{"formula": "hieratite (K2SiF6)", "xc": "r²SCAN0", "theoretical least direct gap [eV]": 11.36, "density [g/cm³]": 2.85, "energy above competing phases [meV/atom]": -75, "measured": "optical gap 9.6 eV (powder, 7.3 K, exciton peak in synchrotron VUV luminescence excitation spectrum), density 2.665 g/cm³ (hieratite)"}